[HSE06] post-perovskite MgGeO3: calculated lowest direct bandgap = 4.735 eV, median optical transition energy = 12.88 eV; vs experiment: MgGeO3 (Pbca): optical gap 5.68 eV (polycrystal, 295 K, diffuse reflectance)
[HSE06] chalcopyrite ZnGeAs2, +2% equibiaxial strain in (100): calculated lowest direct bandgap = 0.787 eV, energy relative to the unstrained structure = 6.034 meV atom⁻¹, mean biaxial stress (tension positive) = 2.140 GPa; vs experiment: unstrained ZnGeAs2 (chalcopyrite, I-42d): band gap 1.15 eV (300 K)
[HSE12] Cd2Hg4S3Se3 (space group Cm, monoclinic): calculated lowest direct bandgap = 0.863 eV
[GW (G0W0@r²SCAN)] Ba2HgS3 (space group Pnma, orthorhombic): calculated lowest direct bandgap = 2.482 eV
[B1WC] BaCaZnP2 (space group Cmc21, orthorhombic): calculated lowest direct bandgap = 1.507 eV
[B1WC] Cs2Sr2PAs (space group P4mm, tetragonal): calculated lowest direct bandgap = 2.117 eV
[HSE06] SrInAlS4 (space group P4/nbm, tetragonal): calculated lowest direct bandgap = 3.610 eV, hole effective mass mh* harmonically averaged over directions = 1.039 m0
[LDA] C8H6F3NO (space group P-1, triclinic), under 3 GPa: calculated lowest direct bandgap = 3.070 eV
[M05] BaSiO3 (space group P212121, orthorhombic): calculated lowest direct bandgap = 7.694 eV
[HSE06] FePS (space group P21/c, monoclinic): calculated lowest direct bandgap = 1.758 eV
[DD-RSH-CAM] Ta3NbO10 (space group P1, triclinic), uniaxially strained by -3% along [100]: calculated lowest direct bandgap = 5.281 eV
[PBEsol] Li4Cl2IBr (space group I-4, tetragonal): calculated lowest direct bandgap = 4.596 eV